Computed values

* SnPt3Se8 (P2/m), neutral vacant Pt site (Va_{Pt}) (site 2 of 3), 24-atom supercell, referenced to the pure elements: rev-vdW-DF2 (remark: doubtful: it includes the strain energy of another functional's geometry) ΔE_f 3.15 eV
* L1₁-ordered PtCu, Pb-for-Pt substitution (Pb_{Pt}), 1 out of 16: r2SCAN meta-GGA density of electronic states g(E) within roughly 0.4 eV on either side of the Fermi level 0.469 states/eV per atom
* MgPtPdAg (Pmmm), neutral Pt vacancy, 32-atom cell: DFT (PBEsol) density of electronic states g(E) within roughly 0.4 eV on either side of the Fermi level 0.415 states/eV per atom
* VS (P-6m2): DFT (PBEsol) volume per atom 12.7 Å³ per atom [measured: VS (P63/mmc): volume = 14.21 Å³/atom (diffraction)]
* CoIrGeSi3 (Cm): DFT (PBEsol) density of electronic states g(E) within roughly 0.4 eV on either side of the Fermi level 0.362 states/eV per atom
* NbWMoCo5 (Amm2), neutral vacant Nb site (Va_{Nb}), 32-atom supercell, referenced to the pure elements: SevenNet-l3i5 (machine-learned potential) ΔE_f 1.82 eV
* LaGa6 (P4/nbm): DFT-LDA density of electronic states g(E) within roughly 0.4 eV on either side of the Fermi level 0.245 states/eV per atom
* Pt7Al (Fm-3m), neutral vacant Pt site (Va_{Pt}) (next to 12 Pt), cell size N_atoms = 32: DFT (PBEsol) density of electronic states g(E) within roughly 0.4 eV on either side of the Fermi level 1.039 states/eV per atom